DFT results

Crystal, Symmetry, Method, Result, experiment
monoclinic Mg2Ag4ZnGa2, "C2/m, monoclinic", r²SCAN, absorption cross section per unit volume of a small sphere in water from 400 to 700 nm 10 μm²/μm³; absorption cross section per unit volume of a small sphere in water from 700 to 1350 nm 2.2 μm²/μm³, -
triclinic GaV2O5, "P-1, triclinic", r2SCAN+U, average electron effective mass 2.70 m_e, -
Co2Ti3W(PO4)6, R3, r2SCAN+U shifted to the HSE06 gap, n(0) 1.98; electronic contribution to the dielectric constant 3.93; real part of the complex refractive index at 589 nm 1.57; birefringence Δn at long wavelengths 0.317; birefringence at a wavelength of 589 nm 1.173; threshold energy for direct absorption of 1 per micrometer 1.19 eV, -
β-V4As3, -, r²SCAN, CIE L* 74; a* value 0.00; CIE 1976 b* coordinate 3; metric chroma C*_ab 3, -
CsZn2AsH2, Cmcm, r2SCAN shifted to the HSE06 gap, refractive index along the a axis at 589 nm 2.25; refractive index n_b at 589 nm 2.37; refractive index along the c axis at 589 nm 2.41, -
rhombohedral SrSi(BO3)2, "R-3, rhombohedral", r²SCAN, minimum boron–oxygen bond distance d_min 1.37 Å; minimum silicon–oxygen bond distance d_min 1.79 Å; minimum strontium–oxygen bond distance d_min 2.54 Å, -
monoclinic Ca3Ni2Zn4, "C2/m, monoclinic", r²SCAN, Ca 3d contribution to N(E_F) in states per eV per Ca atom 0.52; Ni 3d contribution to N(E_F) in states per eV per Ni atom 0.54; Zn 3d contribution to N(E_F) in states per eV per Zn atom 0.008, -
monoclinic Rb2Ag2SnCl6, "C2/m, monoclinic", HSE06, calculated band gap E_g 3.1 eV, -
triclinic C12H4N2S2, "P-1, triclinic", r2SCAN+rVV10, mean atomic volume 12 A^3/atom, "volume = 12.47 Å³/atom (150 K, diffraction)"
orthorhombic Rb2ZrTeS2, "Cmcm, orthorhombic", r2SCAN+rVV10, heat of formation -1.6 eV/atom, -
monoclinic C4H4N4O, "P21/c, monoclinic", r2SCAN+rVV10, density of states effective mass for electrons 11 m_e; conduction band effective density of states N_c at room temperature 9.5e+20 per cm³; CB1–CB2 separation 0.00 eV; effective mass (holes) 15 m_e; valence-band density-of-states effective mass 15 m_e; N_v at room temperature 1.5e+21 per cm³, -
orthorhombic Ba3SiAs4, "Pnma, orthorhombic", r2SCAN+rVV10, average QTAIM charge of Ba 1.31 e; average QTAIM charge of Si 0.99 e; average QTAIM charge of As -1.23 e, -
tetragonal NbRhAuZn, "P4mm, tetragonal", r²SCAN, mean atomic volume 15 A^3/atom, -
hexagonal La3Mg3IrIn2, "P-62m, hexagonal", r²SCAN, modulus of elasticity in shear 25.2 GPa; modulus of elasticity 64.8 GPa; Poisson's ratio σ 0.28; ρ_calc 6.24 g cm⁻³; K 50.2 GPa; universal elastic anisotropy (A_U) 0.14, -
CoRh3Ga4, P4/mmm, r²SCAN, magnetic moment at the Co site 1.10 Bohr magnetons, -
orthorhombic ScCoSn3, "Cmmm, orthorhombic", r²SCAN, Im ε_inter at ħω = 0.5 eV 22; Im ε_inter at ħω = 0.75 eV 12; Im ε_inter at ħω = 1 eV 13; Im ε_inter at ħω = 1.25 eV 18; Im ε_inter at ħω = 1.5 eV 23; Im ε_inter at ħω = 2 eV 23, -